{"compound": "ordered Si0.5Sn0.5", "space_group": "#160", "system": "-2.25% uniaxial strain parallel to [11-20]", "method": "PBE", "unit-cell parameter c [Å]": 53.08, "density [g cm⁻³]": 4.421, "average nearest-neighbor distance [Å]": 2.549, "shortest Sn–X distance (X in the first shell) [Å]": 2.601, "longest Sn bond length in the first coordination shell [Å]": 2.876, "average transverse strain [%]": 0.560}
{"compound": "PtCoO2", "space_group": "#166", "system": "-1.5% uniaxial strain parallel to [11-20]", "method": "r2SCAN", "unit-cell parameter c [Å]": 17.88, "density [g cm⁻³]": 11.64, "average nearest-neighbor distance [Å]": 1.919, "shortest Pt–X distance (X in the first shell) [Å]": 2.004, "longest Pt bond length in the first coordination shell [Å]": 2.004, "average transverse strain [%]": 0.393, "observed": "unstrained PtCoO2 (delafossite, R-3m): a = 2.823, c = 17.808 Å (hexagonal setting, powder XRD)"}
{"compound": "Rh2Cu", "space_group": "#140", "system": "biaxial ε_∥ = +0.5%, (100) plane", "method": "PBE", "unit-cell parameter c [Å]": 4.605, "density [g cm⁻³]": 10.72, "average nearest-neighbor distance [Å]": 2.454, "shortest Cu–X distance (X in the first shell) [Å]": 2.303, "longest Cu bond length in the first coordination shell [Å]": 2.571, "lattice strain perpendicular to the (100) planes [%]": -0.845}
{"compound": "Mn3IrN", "space_group": "P-4m2", "system": "-2.4% uniaxial strain along [100]", "method": "PBE", "unit-cell parameter c [Å]": 3.881, "density [g cm⁻³]": 10.84, "average nearest-neighbor distance [Å]": 2.058, "shortest Mn–X distance (X in the first shell) [Å]": 1.891, "longest Mn bond length in the first coordination shell [Å]": 1.947, "average transverse strain [%]": 0.529}
{"compound": "Sn2AsBr", "space_group": "#31", "system": "biaxial ε_∥ = +2%, (010) plane", "method": "rev-vdW-DF2", "remark": "doubtful", "unit-cell parameter c [Å]": 4.967}
{"compound": "ZnSnN2", "space_group": "#160", "system": "biaxial ε_∥ = +0.75%, (11-20) plane", "method": "PBE", "unit-cell parameter c [Å]": 16.75, "density [g cm⁻³]": 6.193, "average nearest-neighbor distance [Å]": 2.071, "shortest N–X distance (X in the first shell) [Å]": 2.042, "longest N bond length in the first coordination shell [Å]": 2.152, "lattice strain perpendicular to the (11-20) planes [%]": -0.496}
{"compound": "beta-Si3N4", "system": "biaxial ε_∥ = -2.4%, (10-10) plane", "method": "PBEsol", "unit-cell parameter c [Å]": 2.841, "density [g cm⁻³]": 3.279, "average nearest-neighbor distance [Å]": 1.717, "shortest Si–X distance (X in the first shell) [Å]": 1.713, "longest Si bond length in the first coordination shell [Å]": 1.739, "lattice strain perpendicular to the (10-10) planes [%]": 1.782, "observed": "unstrained Si3N4 (β, P63/m): a = 7.603, c = 2.909 Å, density = 3.19 g/cm³ (x-ray diffraction)"}
{"compound": "SnO", "space_group": "#31", "method": "PBE+D3(BJ)", "remark": "doubtful", "unit-cell parameter c [Å]": 3.915}
{"compound": "ordered Sn0.25Si0.25Ge0.5", "space_group": "#160", "system": "biaxial ε_∥ = +0.5%, (10-10) plane", "method": "PBEsol", "unit-cell parameter c [Å]": 40.70, "density [g cm⁻³]": 4.862, "average nearest-neighbor distance [Å]": 2.481, "shortest Ge–X distance (X in the first shell) [Å]": 2.396, "longest Ge bond length in the first coordination shell [Å]": 2.658, "lattice strain perpendicular to the (10-10) planes [%]": -0.315}
{"compound": "Mg6ZnO7", "space_group": "#166", "system": "biaxial ε_∥ = +1%, (11-20) plane", "method": "PBE", "unit-cell parameter c [Å]": 52.14, "density [g cm⁻³]": 3.905, "average nearest-neighbor distance [Å]": 2.131, "shortest O–X distance (X in the first shell) [Å]": 2.118, "longest O bond length in the first coordination shell [Å]": 2.187, "lattice strain perpendicular to the (11-20) planes [%]": -0.449}
{"compound": "TiAl", "space_group": "#129", "system": "-1.5% uniaxial strain parallel to [100]", "method": "r2SCAN", "unit-cell parameter c [Å]": 8.217, "density [g cm⁻³]": 3.834, "average nearest-neighbor distance [Å]": 2.789, "shortest Al–X distance (X in the first shell) [Å]": 2.789, "longest Al bond length in the first coordination shell [Å]": 2.840, "average transverse strain [%]": 0.395, "observed": "unstrained TiAl (L1_0, P4/mmm): density = 3.89 g/cm³"}
{"compound": "NiO", "space_group": "#131", "system": "-1% uniaxial strain parallel to [100]", "method": "PBEsol", "unit-cell parameter c [Å]": 4.975, "density [g cm⁻³]": 6.496, "average nearest-neighbor distance [Å]": 1.860, "shortest Ni–X distance (X in the first shell) [Å]": 1.859, "longest Ni bond length in the first coordination shell [Å]": 1.865, "average transverse strain [%]": 0.238, "observed": "unstrained NiO (Fm-3m): density = 6.8 g/cm³ (theoretical density)"}
{"compound": "In2Ga2SeTe3", "space_group": "#42", "system": "+4.5% uniaxial strain parallel to [010]", "method": "PBE", "remark": "doubtful", "unit-cell parameter c [Å]": 11.94}
{"compound": "MnBi2Te4", "space_group": "R-3m", "system": "+4.5% uniaxial strain along [11-20]", "method": "PBE+D3(BJ)", "remark": "not the ground state", "unit-cell parameter c [Å]": 39.68, "density [g cm⁻³]": 7.533, "average nearest-neighbor distance [Å]": 2.952, "shortest Mn–X distance (X in the first shell) [Å]": 2.851, "longest Mn bond length in the first coordination shell [Å]": 2.940, "average transverse strain [%]": -1.485, "observed": "unstrained MnBi2Te4 (R-3m): a = 4.334, c = 40.91 Å (diffraction)"}
{"compound": "AlCu", "space_group": "#166", "system": "biaxial ε_∥ = +2.4%, (10-10) plane", "method": "PBE", "unit-cell parameter c [Å]": 12.66, "density [g cm⁻³]": 5.317, "average nearest-neighbor distance [Å]": 2.622, "shortest Al–X distance (X in the first shell) [Å]": 2.622, "longest Al bond length in the first coordination shell [Å]": 2.849, "lattice strain perpendicular to the (10-10) planes [%]": -2.389, "observed": "unstrained AlCu (η, C2/m): density = 5.31 g/cm³"}
{"compound": "CuO", "space_group": "#131", "system": "+2% uniaxial strain parallel to [100]", "method": "PBE", "unit-cell parameter c [Å]": 5.132, "density [g cm⁻³]": 5.814, "average nearest-neighbor distance [Å]": 1.960, "shortest O–X distance (X in the first shell) [Å]": 1.955, "longest O bond length in the first coordination shell [Å]": 1.974, "average transverse strain [%]": -0.486, "observed": "unstrained CuO (C2/c): density = 6.4 g/cm³ (293 to 298 K)"}
{"compound": "Pb2HfSnO6", "space_group": "#87", "system": "biaxial ε_∥ = +0.8%, (100) plane", "method": "PBEsol", "unit-cell parameter c [Å]": 8.321, "density [g cm⁻³]": 9.815, "average nearest-neighbor distance [Å]": 2.181, "shortest Pb–X distance (X in the first shell) [Å]": 2.643, "longest Pb bond length in the first coordination shell [Å]": 3.192, "lattice strain perpendicular to the (100) planes [%]": -0.710}
{"compound": "BaSrIrO4", "space_group": "#107", "system": "-1.5% uniaxial strain parallel to [100]", "method": "PBE", "unit-cell parameter c [Å]": 13.19, "density [g cm⁻³]": 7.580, "average nearest-neighbor distance [Å]": 2.189, "shortest Ba–X distance (X in the first shell) [Å]": 2.572, "longest Ba bond length in the first coordination shell [Å]": 2.939, "average transverse strain [%]": 0.734}
{"compound": "Mg3Li2Au", "space_group": "#164", "system": "biaxial ε_∥ = -1.5%, (10-10) plane", "method": "PBEsol", "unit-cell parameter c [Å]": 5.648, "density [g cm⁻³]": 4.495, "average nearest-neighbor distance [Å]": 2.745, "shortest Li–X distance (X in the first shell) [Å]": 2.705, "longest Li bond length in the first coordination shell [Å]": 3.430, "lattice strain perpendicular to the (10-10) planes [%]": 0.825}
{"compound": "InGa2AsSb2", "space_group": "#119", "system": "-0.5% uniaxial strain parallel to [100]", "method": "r2SCAN", "unit-cell parameter c [Å]": 18.47, "density [g cm⁻³]": 5.530, "average nearest-neighbor distance [Å]": 2.613, "shortest In–X distance (X in the first shell) [Å]": 2.781, "longest In bond length in the first coordination shell [Å]": 2.782}
{"compound": "InGa2AlAs4", "space_group": "#115", "system": "-1.2% uniaxial strain parallel to [100]", "method": "PBEsol", "unit-cell parameter c [Å]": 11.62, "density [g cm⁻³]": 5.053, "average nearest-neighbor distance [Å]": 2.474, "shortest As–X distance (X in the first shell) [Å]": 2.450, "longest As bond length in the first coordination shell [Å]": 2.599, "average transverse strain [%]": 0.299}
{"compound": "Ge7Si3", "space_group": "R3m", "system": "-2% uniaxial strain along [11-20]", "method": "PBEsol", "unit-cell parameter c [Å]": 48.54, "density [g cm⁻³]": 4.556, "average nearest-neighbor distance [Å]": 2.399, "shortest Ge–X distance (X in the first shell) [Å]": 2.393, "longest Ge bond length in the first coordination shell [Å]": 2.454, "average transverse strain [%]": 0.394}
{"compound": "ordered Sc0.5Al0.5N", "space_group": "#123", "system": "biaxial ε_∥ = +3%, (100) plane", "method": "PBE", "unit-cell parameter c [Å]": 4.478, "density [g cm⁻³]": 3.880, "average nearest-neighbor distance [Å]": 2.186, "shortest Al–X distance (X in the first shell) [Å]": 2.186, "longest Al bond length in the first coordination shell [Å]": 2.239, "lattice strain perpendicular to the (100) planes [%]": -1.014}
{"compound": "Zn2SnGeO6", "space_group": "R3", "system": "+3% biaxial strain in the (10-10) plane", "method": "PBE", "unit-cell parameter c [Å]": 14.16, "density [g cm⁻³]": 6.207, "average nearest-neighbor distance [Å]": 1.980, "shortest O–X distance (X in the first shell) [Å]": 1.921, "longest O bond length in the first coordination shell [Å]": 2.363, "lattice strain perpendicular to the (10-10) planes [%]": -2.173}